DFT-r2SCAN predicts that Sr3V2H2O5 [Immm] has a ΔEf of -2.41 eV atom⁻¹.
r2SCAN+U predicts that FeCrO(PO4) [C2/c] has a volume of 11.0 Å^3/atom.
DFT-PBE predicts that hexagonal OZr [P-62m] has a modulus of rigidity of 115 GPa and an elastic modulus of 290 GPa.
DFT-PBE gives Al6La2Mg2Pd9 [R-3m] a ΔEf of -0.81 eV atom⁻¹.
DFT-PBE gives ordered Cs0.25Rb0.75F [Pm-3m] a crystallographic density Dx of 3.85 g/cm³, an energy above the convex hull of competing phases of 11 meV per atom and a cohesive energy Ec of 3.59 eV atom⁻¹.
In the lab, H6Mg7O14Si2 (P63) shows a volume of 8.81 Å³/atom (diffraction). DFT-r2SCAN predicts that phase A (H6Mg7O14Si2) has a volume of 8.8 Å^3/atom.
DFT-PBE predicts that B3Li12Si2 [P6/mmm] has a volume of 14.0 Å^3/atom.
DFT-PBE gives CrLa2O6 [C2/c] a crystallographic density Dx of 5.40 g/cm³, an energy above the convex hull of competing phases of -59 meV per atom and a cohesive energy Ec of 6.31 eV atom⁻¹.
DFT-r2SCAN gives Mn3V2O8 [C2/m] a ΔEf of -2.32 eV atom⁻¹.
As measured, AlB2Fe2 (Cmmm) has a volume of 9.28 Å³/atom (diffraction). DFT-PBE gives AlB2Fe2 [P4/mbm] a volume of 8.9 Å^3/atom.
DFT-HSE06 gives Al2SnTe4 [P4/nbm] a computed energy gap of 1.13 eV.
r2SCAN+U fit to orders predicts that CsFeO2 [Fd-3m] (transition: Néel) has a T_N^MF (total-energy mapping) of 1533 K, a paramagnetic Curie temperature θp by total-energy mapping of magnetic orders of -1680 K, a width of the magnon spectrum from mapping the energies of magnetic orders onto a spin model of 156 meV and a spin-wave speed c from a spin model fitted to the energies of magnetic orderings of 50.6 km/s.